Computed values

Compound, Space group, Theory, Remark, Largest atomic moment [μB], Magnetisation [T], Size of the spin polarisation at Fermi level [%], Lead of parallel spins over the best other order [meV per magnetic atom], experiment
HoTiGe, P4/nmm, r²SCAN, 4f moments left out, 0.73, 0.09, 32, 30, "ordered moment 10 μB (for Ho, at 2 K, by neutron diffraction, on a powder)"